Simulation summary

Within GGA-PBE, GeZr2O6 in C222 (remark: doubtful) is found to have a m$_{h}$* (harmonic average over directions) of 3.264 mₑ. Ti$_{4}$B$_{3}$C in Pm (+0.8% isotropic strain within the (001) plane) was studied in GGA-PBE, where its longest B–neighbour distance in the first coordination sphere equals 1.789 angstrom and its (001) out-of-plane strain equals -0.388 %. Mn$_{3}$Ni$_{3}$SbP$_{2}$ in P$\bar{6}$ was studied in GGA-PBEsol, where its DOS within ~0.2 eV of E$_{F}$ equals 0.729 states/eV per atom, its spin polarization near the Fermi level equals -42.28 % and its largest local spin magnetic moment μ$_{spin}$ equals 2.482 Bohr magnetons. RuAg in P$\bar{6}$m2 (fixed CoAg cell) was studied in GGA-PBE, where its Fermi-surface average of v$_{F}$ equals 3.460 10⁵ m/s. ZrSi$_{5}$N$_{8}$ in I$\bar{4}$ (+0.75% isotropic strain within the (001) plane) was studied in DFT-LDA, where its (001) out-of-plane strain equals -1.147 %. Within PBE+D3(BJ), InAlS$_{3}$ in Cm is found to have a lattice parameter a of 6.302 angstrom, a unit cell dimension b of 3.675 angstrom, a unit-cell edge length c of 8.937 angstrom, a ρ$_{calc}$ of 3.818 g/cm³, a nearest-neighbor distance averaged over all atoms of 2.392 angstrom and a β (conventional cell) of 90.69 °. Ni$_{4}$AgAuSn$_{2}$ in P4/mmm (+0.75% isotropic strain within the (001) plane) was studied in MACE-MPA-0 (machine-learned potential), where its volume equals 15 Å^3/atom. V$_{2}$RuCoSi$_{2}$ in R$\bar{3}$m (-1.5% isotropic strain within the (0001) plane) was studied in DFT-LDA, where its DOS within ~0.2 eV of E$_{F}$ equals 0.910 states/eV per atom. Within PBE+SOC, a 2D sheet of platinum diselenide (PtSe$_{2}$) (in-plane ε$_{xx}$ = ε$_{yy}$ = +1.5%) is found to have an ionization energy of 5.6 eV. Within MACE-MPA-0 (machine-learned potential), Sr$_{2}$TiBiO$_{6}$ in P4/mmm is found to have an elastic tensor component C$_{44}$ of 53.01 GPa, a ν$_{VRH}$ of 0.260, a longitudinal sound velocity v$_{l}$ (polycrystalline) of 6.038 km s⁻¹, a shear sound speed (polycrystalline) of 3.438 km s⁻¹ and a Debye temperature from elastic constants of 467.1 K. Experiment gives MnB (Cmcm) a = 3.01, b = 7.639, c = 2.942 Å (single crystal, single-crystal X-ray diffraction, on the paper's own axes). Experiment gives MnB (Pnma) a density of 6.2 g/cm³ (288 K). MnB in Cmcm was studied in GGA-PBE, where its ρ$_{calc}$ equals 6.566 g/cm³, its nearest-neighbor distance averaged over all atoms equals 1.987 angstrom, its lattice parameter a equals 2.962 angstrom, its unit cell dimension b equals 7.595 angstrom, its unit-cell edge length c equals 2.957 angstrom and its mean bond length between the Mn site and its 7 nearest neighbours equals 2.175 angstrom. Within GGA-PBEsol, HfZr$_{2}$N$_{3}$ in C2/m (+4.5% [100]/[010] shear strain) is found to have a DOS within ~0.4 eV of E$_{F}$ of 0.311 states/eV per atom, an E(ε) − E(0) of 12.24 meV per atom and a shear stress component of 7.317 GPa. A 2D sheet of gallium telluride (GaTe) (in-plane ε$_{xx}$ = ε$_{yy}$ = +0.75%) was studied in rev-vdW-DF2, where its electron affinity (EA) equals 4.0 eV. Ag$_{4}$Pd in Ccce was studied in GGA-PBEsol, where its E$_{form}$ equals 0.3 eV/atom. Within PW91, Li2NiZrO4 in C2/m is found to have an E$_{form}$ of -2.4 eV/atom. When LiBiO2 (Ibam) is measured, the volume is 14.51 Å³/atom (diffraction). Within GGA-PBE, LiBiO$_{2}$ in R$\bar{3}$m is found to have a volume of 14 Å^3/atom. Within GGA-PBEsol, AlInGa2Zn2O8 in Pm (-1.5% uniaxial strain along [100]) (remark: doubtful) is found to have a m$_{h}$* (harmonic average over directions) of 1.172 mₑ. TiMoSi in P$\bar{6}$2m was studied in GGA-PBE (remark: doubtful: it includes the strain energy of another functional's geometry), where its E$_{form}$ equals -0.6 eV/atom. ordered PbTe$_{0.25}$Se$_{0.75}$ in Pm$\bar{3}$m (-2.4% [111] uniaxial strain) was studied in GGA-PBEsol, where its E(ε) − E(0) equals 1.920 meV per atom and its axial stress under uniaxial loading (tensile positive) equals -0.915 GPa. K2PtCl6-type Rb$_{2}$WCl$_{6}$ (-2% isotropic strain within the (111) plane) was studied in GGA-PBEsol, where its DOS within ~0.2 eV of E$_{F}$ equals 1.090 states/eV per atom, its E(ε) − E(0) equals 3.198 meV per atom and its ⟨σ$_{∥}$⟩ (tension positive) equals -0.804 GPa. AlB$_{3}$Sb$_{4}$ in P$\bar{4}$3m (+6.75% [001]/[110] shear strain) was studied in r²SCAN, where its E(ε) − E(0) equals 21.05 meV per atom and its shear stress component equals 4.792 GPa. Within GFN1-xTB (tight binding), Sn$_{2}$Si$_{3}$CGe$_{4}$ in R3m (-1.5% isotropic strain within the (0001) plane) is found to have a volume of 21 Å^3/atom. Ba$_{2}$Pd$_{4}$PBi$_{3}$ in P4mm was studied in PET-OMat-S (machine-learned potential), where its compression modulus equals 49 GPa. A 2D sheet of Sb$_{2}$PCl$_{2}$I was studied in rev-vdW-DF2, where its electron affinity (EA) equals 4.1 eV. GeZr3O8 in R-3m was studied in SevenNet-0 (machine-learned potential), where its elastic tensor component C$_{44}$ equals 143.4 GPa, its ν$_{VRH}$ equals 0.332, its longitudinal sound velocity v$_{l}$ (polycrystalline) equals 7.263 km s⁻¹, its shear sound speed (polycrystalline) equals 3.646 km s⁻¹ and its Debye temperature from elastic constants equals 548.5 K. When FePd (alloy, Fm-3m) is measured, the saturation moment per atom is 1.685 μB (magnetic induction). FePd in R-3m was studied in LDA (VWN), where its magnetic moment equals 1.6 μB per atom. platinum digermanide (PtGe$_{2}$) in Pnnm (-2% isotropic strain within the (001) plane) was studied in PET-MAD-S 1.6 (machine-learned potential), where its E(ε) − E(0) equals 5.086 meV per atom and its ⟨σ$_{∥}$⟩ (tension positive) equals -2.001 GPa. Within r2SCAN+D3(BJ), Hf2S2SeTe in Cm (+2.25% shear strain between [010] and [100]) is found to have a calculated E$_{gap}$ of 0.0 eV. Within GGA-PBEsol, Ba3SrSn4O12 in Pmm2 is found to have a lattice parameter a of 5.818 angstrom, a unit cell dimension b of 8.208 angstrom, a unit-cell edge length c of 5.846 angstrom, a ρ$_{calc}$ of 6.938 g/cm³ and a nearest-neighbor distance averaged over all atoms of 2.190 angstrom. TaV$_{2}$MoSe$_{6}$ in R3 was studied in r²SCAN, where its DOS within ~0.2 eV of E$_{F}$ equals 0.714 states/eV per atom, its spin polarization near the Fermi level equals 17.08 % and its largest local spin magnetic moment μ$_{spin}$ equals 2.154 Bohr magnetons. Within PBE+U, LiZnNiF$_{6}$ in P$\bar{3}$1c is found to have a largest local spin magnetic moment μ$_{spin}$ of 2.320 Bohr magnetons. When MgSiN2 (Pna21) is measured, the smallest direct gap is 6.35 eV (film, optical transmittance). chalcopyrite magnesium silicon nitride (+1% [001] uniaxial strain) was studied in SCAN, where its calculated smallest valence-to-conduction band gap at the same k-point equals 4.261 eV.